Computed values

In5AlSb6 in P-4m2, at 6 GPa | HSE06@PBE | computed smallest direct gap 1.189 eV
Pb2SnMg2S5 in R3m | PBEsol | computed smallest direct gap 0.627 eV
anatase titanium dioxide in #141, (100) in-plane biaxial strain of +1.6% | B3LYP | computed smallest direct gap 4.109 eV [lab value: unstrained TiO2 (anatase, I41/amd): smallest direct gap = 3.98 eV (experiment quoted from earlier work)]
ordered Ba0.5Sr0.5HfO3 in #123, (001) in-plane biaxial strain of -3% | HSE06@PBE | computed smallest direct gap 5.610 eV
HfTi3O8 in Pmmm | r²SCAN | computed smallest direct gap 2.227 eV
GeO2 (germanium dioxide) in #9 | PBE0@PBE | computed smallest direct gap 5.792 eV [lab value: GeO2 (rutile, P42/mnm): band gap = 4.6 eV]
ordered Hf0.5Ti0.5O2 in #141, constrained to the HfSiO4 lattice | PBE+D3(BJ)-ATM | computed smallest direct gap 4.028 eV
SiGe in P3m1, -1.5% uniaxial strain along [1-100], other dimensions held | r2SCAN+rVV10 | computed smallest direct gap 0.881 eV
KLuHf2O6 in #38, under 8 GPa | PBE | computed smallest direct gap 4.601 eV
Sc2GaN3 in P-3m1 | PBEsol0 | computed smallest direct gap 3.852 eV
ordered MoS1.5Se0.5 in #11 | LDA | computed smallest direct gap 1.253 eV
InSe (indium monoselenide) in #160, biaxially strained by +1.5% in the (0001) plane, cell otherwise fixed | B3LYP | computed smallest direct gap 1.012 eV [lab value: unstrained InSe (rhombohedral, R3m): smallest direct gap = 1.35 eV]
Sr2NBr (strontium nitride bromide) in #166, constrained to the Ba2NBr lattice | PBEsol | computed smallest direct gap 1.430 eV
rock-salt CaS in Fm-3m, +2.25% shear strain between [110] and [001] | PBE | computed smallest direct gap 3.148 eV [lab value: unstrained CaS (Fm-3m): smallest direct gap = 5.3 eV]
ZrSiC2 in #160, under 5 GPa | PBEsol | computed smallest direct gap 0.725 eV
wurtzite aluminum nitride in #186, uniaxially strained by +1.6% along [11-20] | GW (G0W0 from LDA) | computed smallest direct gap 5.716 eV [lab value: unstrained AlN (P63mc): band gap = 6.0 eV (direct)]
AlBAs2 in #160 | HSE06 | computed smallest direct gap 1.353 eV
Zn7HgSe6Te2 in Amm2, on the lattice of Cd7HgSe6Te2 | r2SCAN+D3(BJ) | computed smallest direct gap 0.597 eV
MoTe2, sheet | HSE06@PBE | computed smallest direct gap 1.652 eV
Zn6S3SeTe2 in #156, (0001) in-plane biaxial strain of +0.8% | LDA | computed smallest direct gap 0.257 eV
AuLiTe4 in P2/c, on the lattice of AuAgTe4 | PBEsol0 | computed smallest direct gap 1.764 eV
Zn3SeTe2 in #156 | GW (G0W0 from PBE) | computed smallest direct gap 1.046 eV
SnSi5C6 in #156, uniaxially strained by -3% along [1-100] | PBEsol (remark: doubtful: the gap is so narrow that the bands may be crossed or inverted) | computed smallest direct gap 2.157 eV
ordered CdSe0.625Te0.375 in #156, (0001) in-plane biaxial strain of -1% | PBEsol (remark: doubtful: the gap is so narrow that the bands may be crossed or inverted) | computed smallest direct gap 0.021 eV
RbYTiO4 in #107, constrained to the RbLaTiO4 lattice | r²SCAN | computed smallest direct gap 2.667 eV
Y3LuO6 in R3 | PBE | computed smallest direct gap 4.643 eV
ordered AgTa0.5Nb0.5O3 in #146 | PBE0 | computed smallest direct gap 4.232 eV
ordered CdS0.5Te0.5 in #156 | HSE06 | computed smallest direct gap 0.875 eV
GeHf2O6 in C222 | HSEsol | computed smallest direct gap 6.032 eV
Ca3PCl3 in Pm-3m | HSE06@PBE | computed smallest direct gap 2.866 eV
GaAl4As3Sb2 in R3m | PBE (remark: doubtful: the gap is so narrow that the bands may be crossed or inverted) | computed smallest direct gap 0.083 eV
ordered MoSSe0.5Te0.5 in #156, uniaxially strained by +1% along [0001] | PBE0@PBE | computed smallest direct gap 1.777 eV